Simulation summary

compound	symmetry	system	functional	calculated width of the largest electronic gap close to E_F [eV]	calculated gap between the highest occupied and lowest unoccupied levels [eV]	experiment
CaLa2Se4	P2/m	neutral interstitial H atom (H_i), simulation box of 28 atoms	optPBE-vdW	1.494	0.000	-
Ac2SH4	R-3m	neutral S vacancy defect (Vac_S), simulation box of 49 atoms	DD-r2SCANH	2.093	1.710	-
Mg2SiO4	P-3m1	-	r2SCAN+rVV10	5.549	5.549	Mg2SiO4 (Pnma): optical gap = 8.4 eV (optical absorption and reflectivity)
AgTlGeF6	F-43m	-	HSE06@PBE	5.225	5.225	-